| Formula | Symmetry | Case | Theory | Volume per atom [Å³ per atom] | observed |
|---|---|---|---|---|---|
| CdCuZn2O4 | P2/m | - | PET-MAD-S 1.6 (machine-learned potential) | 11 | - |
| SnSiO4 | P312 | +3% biaxial strain in the (0001) plane | CHGNet 0.3.0 (machine-learned potential) | 21 | - |
| Ge3SSe3Te2 | P3m1 | - | r²SCAN+D3(BJ) | 24 | - |
| La2NiS4 | Fmmm | - | r2SCAN | 22 | - |
| Co3CuTi2 | P3m1 | at 4.5 GPa | PET-OMat-S (machine-learned potential) | 12 | - |
| Mn2Ga2Si | P-3m1 | spins ferromagnetic | PBEsol | 14 | - |
| silver | Pm-3n | - | r2SCAN | 18 | Ag (Fm-3m): volume 17.05 Å³/atom (293 K, diffraction) |
| HfSc5Ru8In2 | P2/m | - | PBEsol | 16 | - |